Calculated properties

compound & symmetry & system & method & remark & result & measured \\
\hline
chalcopyrite copper gallium telluride & - & start: HSE06 & GW (G₀W₀@HSE06) & - & calculated band gap 1.48 eV & band gap 1.2 eV \\
olivine-type magnesium thioaluminate & - & - & r2SCAN meta-GGA & - & shear modulus 39 GPa; elastic modulus 98 GPa & - \\
Na$_3$Cd$_{11}$ & No. 71 & - & r²SCAN+rVV10 & - & compression modulus 41 GPa & - \\
Sc$_4$CS$_2$ & No. 65 & - & r2SCAN meta-GGA & - & mass per unit volume 3.29 g/cm³; energy relative to competing phases 40 meV/atom; total density of states (TDOS) at E$_F$ 0.45 per eV per atom & - \\
wolframite indium tantalate & - & temperature: 300, mass of: In, mass: 45.0 & Boltzmann equation in r²SCAN, with In's mass set to 45 & - & r2SCAN Boltzmann-transport lattice thermal conductivity κ$_{lat}$ at room temperature, averaged over x, y and z, with the mass of one element artificially changed 12.32 W m⁻¹ K⁻¹; largest principal value of the r2SCAN BTE lattice thermal conductivity tensor at room temperature with the mass of one element artificially altered 15.79 W m⁻¹ K⁻¹; r2SCAN BTE phonon thermal conductivity κ$_{ph}$ in the direction of poorest heat conduction at room temperature, with one element assigned a different mass 9.07 W m⁻¹ K⁻¹; κ$_{lat}$ anisotropy ratio (max/min) at room temperature from the r2SCAN phonon BTE with mass substitution on a single element 1.74; κ$_{lat}$ (avg., isotopically pure, 300 K, r2SCAN-BTE, mass of one element modified) 12.33 W m⁻¹ K⁻¹; mean relative phonon linewidth at room temperature (BTE, r2SCAN, one element's mass changed) 1.35 % & - \\
AgMg$_2$AlTe$_4$ & No. 121 & - & Boltzmann equation in r²SCAN & - & off-diagonal share of the lattice thermal conductivity at room temperature from r2SCAN Boltzmann transport 2.42 %; max-to-min anisotropy ratio of the phonon thermal conductivity at room temperature from r²SCAN BTE calculations 1.01; lattice thermal conductivity along the least conductive direction at room temperature (BTE, r2SCAN) 2.93 W m⁻¹ K⁻¹; mean relative phonon linewidth at room temperature (BTE, r2SCAN) 1.52 %; average κ$_L$ at room temperature (BTE, r2SCAN) 2.94 W m⁻¹ K⁻¹; direction-averaged κ$_L$ (r2SCAN, 300 K, 20 nm grains) 0.863 W m⁻¹ K⁻¹ & - \\
Ga$_4$GeBi$_2$Se & No. 121 & - & Boltzmann equation in r²SCAN+rVV10 & without scattering by electrons & max-to-min anisotropy ratio of the phonon thermal conductivity at room temperature from r²SCAN BTE calculations 1.28; lattice thermal conductivity along the least conductive direction at room temperature (BTE, r2SCAN) 4.68 W m⁻¹ K⁻¹; average κ$_L$ at room temperature (BTE, r2SCAN) 5.56 W m⁻¹ K⁻¹ & - \\
NaV$_2$O$_4$ & No. 59 & - & r²SCAN+U with the gap of HSE06, with independent particles & - & film extinction coefficient at 248 nm 0.31; real part of the film's complex refractive index at 248 nm 2.48 & - \\